First-principles data

Compound  Space group  Case  Functional  Remark  Result  measured
Ag2AuBi  F-43m  -  DFT-PBE  -  formation enthalpy 0.09 eV/atom  -
V3Sb2  R-3m  +2% biaxial strain in the (0001) plane  MACE-MPA-0 (machine-learned potential)  -  ΔE vs. the undeformed cell 8.562 meV atom⁻¹; average in-plane stress (tensile positive) 3.638 GPa  -
lead titanate  Pm-3m  at 8 GPa  DFT-r2SCAN  -  volume 11.8 A^3/atom  PbTiO3 (P4mm) at ambient pressure: volume = 12.67 Å³/atom (158 K, diffraction)
PdIrTi2Si4  Pm  -  PET-OMat-S (machine-learned potential)  without LO-TO splitting  highest-frequency Γ mode without LO–TO splitting 448 1/cm  -
ZnHg4CdS6  Cm  -  HSE03  -  calculated E_g^dir 0.896 eV  -
GaInPSb  Pmm2  -  MACE-MPA-0 (machine-learned potential)  -  volume 28.0 A^3/atom  -
ordered Ge0.75Si0.25O2  Cmmm  -  DFT-r2SCAN  -  calculated band gap 3.11 eV  -
ordered AlAs0.625Sb0.375  Cm  -  DFT-r2SCAN  -  electron effective mass m* 0.13 m₀  -